Q: What does r²SCAN give for half-Heusler LuPdSb?
A: The formation energy is -1.2 eV per atom.

Task: estimate the r2SCAN+rVV10 result for Cs4Te2Se3S [Pm].
Answer: formation energy -1.0 eV per atom

Q: What does PBEsol give for Yb4Bi3 [I-43d]?
A: The formation energy is -0.9 eV per atom.

Task: estimate the r²SCAN result for Ca2PtO4 [Pbca].
Answer: formation energy -2.2 eV per atom

Task: estimate the r²SCAN result for MnAu [P4/mmm].
Answer: formation energy -0.3 eV per atom

Q: What does r²SCAN give for Pa2Fe3Co [Pmna]?
A: The formation energy is 0.0 eV per atom.

Q: What does r²SCAN give for Sr3SnS4 [Pm-3m]?
A: The formation energy is -1.9 eV per atom.

Q: What does r²SCAN give for PdGa [P213]?
A: The formation energy is -0.7 eV per atom.
As measured, PdGa (P213) has a formation enthalpy of -143 kJ/mol (give or take 0.024, by high-temperature direct synthesis calorimetry).

Task: estimate the r²SCAN result for Zr3Nb2Ge3 [P6_3/mcm].
Answer: formation energy -0.8 eV per atom

Q: What does r²SCAN give for LiScIrH6 [F-43m]?
A: The formation energy is -0.5 eV per atom.

Q: What does r²SCAN give for Sc3MnC4 [Immm]?
A: The formation energy is -0.6 eV per atom.

Task: estimate the r2SCAN+U result for Ba6Sr4Mg2Ga2OsTa2W3O30 [Immm].
Answer: formation energy -2.9 eV per atom

Q: What does HSE06+D3 give for Sb4Te3Se3 [R3m]?
A: The formation energy is -0.2 eV per atom.

Task: estimate the r²SCAN result for RuAl2 [I4/mmm].
Answer: formation energy -0.7 eV per atom

Task: estimate the HSE06 result for Bi6O6TeBr4 [I4/mmm].
Answer: formation energy -1.0 eV per atom

Task: estimate the r²SCAN result for LiRu7Rh4 [P-6m2].
Answer: formation energy 0.0 eV per atom

Task: estimate the r2SCAN+U result for MoO3 [I23].
Answer: formation energy -1.9 eV per atom
Experimentally, MoO3 (orthorhombic MoO3 type, Pnma) has a formation enthalpy of -180.3 kcal/mol (298 K).

Q: What does r2SCAN+rVV10 give for PbCdSiS4 [Fdd2]?
A: The formation energy is -0.8 eV per atom.

Task: estimate the r²SCAN result for TiNb4MoSn2 [P-4m2].
Answer: formation energy -0.2 eV per atom

Task: estimate the r2SCAN+rVV10 result for NaTlBi4 [Pmmm].
Answer: formation energy -0.1 eV per atom

Q: What does r²SCAN give for Ti6PtPb [F4132]?
A: The formation energy is -0.4 eV per atom.

Q: What does r²SCAN give for D03 Cu3Sb?
A: The formation energy is 0.2 eV per atom.
Experimentally, Cu3Sb (phase not stated) has a formation enthalpy of -2.5 kcal/mol (298 K).

Q: What does HSE06 give for SrGa2O4 [P2_1/c]?
A: The formation energy is -2.3 eV per atom.

Q: What does r²SCAN give for Mo3Re5 [R32]?
A: The formation energy is 0.0 eV per atom.